Formula & Space group & System & Theory & Remark & Theoretical minimum direct energy gap [eV] & measured \\
\hline
3R-molybdenum diselenide & - & (0001) plane strained biaxially by -1.2% & DD-RSH-CAM & - & 2.027 & unstrained MoSe2 (P63/mmc): smallest direct gap 1.54 eV (spectroscopic ellipsometry) \\
Al2InNP2 & P3m1 & at a pressure of 16 GPa & HSE06 & - & 1.231 & - \\
zinc diphosphide & I4_122 & keeping the CdP2 lattice & optB88-vdW & - & 1.111 & unstrained ZnP2 (P43212): smallest direct gap 2.46 eV (at an unstated temperature) \\
GaInSe2Te & Cm & (001) plane strained biaxially by -0.75% & HSE06+D3(BJ) & doubtful: the run may have ended in a false, metastable or unconverged electronic or spin state & 0.235 & - \\